{"formula": "Cr3Ni2N", "sg": "P4132", "xc": "DFT (r2SCAN)", "enthalpy of formation [eV/atom]": -0.22}
{"formula": "monoclinic gadolinium oxide", "sg": "C2/m, no. 12", "experiment": "Gd2O3 (Ia-3): volume 15.70 Å³/atom (diffraction)", "xc": "DFT (r2SCAN)", "V/N [Å³/atom]": 14.5}
{"formula": "monoclinic LiNiO2 (lithium nickel oxide)", "sg": "C2/m, no. 12", "experiment": "LiNiO2 (R-3m): density 4.78 g/cm³", "xc": "r²SCAN+U", "crystal density [g/cm3]": 4.84, "energy relative to the most stable decomposition products [meV atom⁻¹]": 6}
{"formula": "tetragonal Ir2Sm5O12", "sg": "I4_1/a, no. 88", "xc": "hybrid DFT (HSE06)", "remark": "4f levels left out", "calculated minimum vertical gap between the valence and conduction bands [eV]": 1.08}
{"formula": "tetragonal Ga3Hg2Cu3Si4Te16", "sg": "P-4, no. 81", "case": "temperature: 300", "xc": "DFT (r2SCAN)", "κ_L,c(300 K) from DFT (r2SCAN) + phonon BTE [W/(m K)]": 1.89}
{"formula": "orthorhombic Pb2TeS", "sg": "Pmn2_1, no. 31", "case": "temperature: 900, bands: hse06, carriers: holes, doping: 19", "xc": "strained cells' levels (r²SCAN, without spin-orbit coupling)", "hole deformation potential [eV]": 3.8}
{"formula": "rhombohedral AlGaTe2", "sg": "R3m, no. 160", "case": "temperature: 300", "xc": "derived from AMSET without the carriers' screening of phonons (r²SCAN's bands fitted to HSE06's, with spin-orbit coupling), and from the phonons' Boltzmann equation (r²SCAN+rVV10)", "dimensionless figure of merit at 600 K, optimized over hole concentration, with the phonon thermal conductivity scaled from 300 K": 0.080}
{"formula": "Ag2HgSnSe2S2", "sg": "C2", "xc": "DFT (r2SCAN)", "electron-phonon coupling strength calculated with r2SCAN at a hole concentration of 0.05 per atom": 0.47, "r2SCAN logarithmically averaged phonon energy ħω_log at a doping of 0.05 holes per atom [meV]": 6.0, "T_c (anisotropic, r2SCAN, 0.05 holes/atom) [K]": 0.6, "SC transition temperature (r2SCAN, hole-doped, 0.05 h⁺/atom) [K]": 0.5}
{"formula": "normal spinel magnesium orthostannate", "case": "(210) face", "xc": "DFT (r2SCAN)", "E_surf [J/m²]": 1.81}
{"formula": "trigonal Ti2CoBiSr2O9", "sg": "P-3m1, no. 164", "xc": "r²SCAN+rVV10", "magnetic moment per atom [μB/atom]": 0.00}
{"formula": "tetragonal NiCo", "sg": "I4_1/amd, no. 141", "case": "(112) face", "xc": "DFT (r2SCAN)", "E_surf [J/m²]": 2.26}
{"formula": "monoclinic WK12O6", "sg": "P2_1/c, no. 14", "xc": "r²SCAN, for the best-conducting or the mean polarisation", "lowest plasmon energy for the most conductive or the average polarisation [eV]": 2.31}
{"formula": "orthorhombic Zn2SiO4 (zinc silicate)", "sg": "Fddd, no. 70", "xc": "DFT (r2SCAN)", "electronic contribution to the dielectric constant": 3.49, "minimum optical phonon frequency at q = 0 [1/cm]": -113, "maximum phonon frequency ω_max at Γ (with NAC) [1/cm]": 1011}
{"formula": "orthorhombic Ga4ZnP4S", "sg": "Imm2, no. 44", "xc": "Boltzmann equation in r²SCAN+rVV10", "coherence fraction κ_C/(κ_P + κ_C) at 300 K from r2SCAN BTE calculations [%]": 0.85, "lattice thermal conductivity anisotropy ratio κ_max/κ_min at 300 K (BTE, r2SCAN)": 1.23, "smallest eigenvalue of the κ_L tensor at 300 K (r2SCAN-BTE) [W/(m K)]": 32.43, "⟨Γ/ω⟩ (phonon BTE, r2SCAN, 300 K) [%]": 0.77, "average lattice thermal conductivity at 300 K (r2SCAN+rVV10) [W/(m K)]": 37.0}
{"formula": "Re2SiO6", "sg": "P-31m", "xc": "DFT (r2SCAN)", "crystal density [g/cm3]": 9.96, "energy relative to the most stable decomposition products [meV atom⁻¹]": 80, "energy of cohesion [eV/atom]": 6.11}
{"formula": "trigonal Bi2CaLi2", "sg": "P-3m1, no. 164", "xc": "DFT (r2SCAN)", "intermediate-to-maximum principal plasma frequency ratio": 0.56, "solar absorptance α_s (flat surface) [%]": 50, "daylight transmittance at a film thickness of 10 nm [%]": 77, "plasmonic quality factor −ε_1/ε_2 at 633 nm": 1.02, "R(633 nm) [%]": 46, "reflectance difference between polarizations at 633 nm [points]": 55}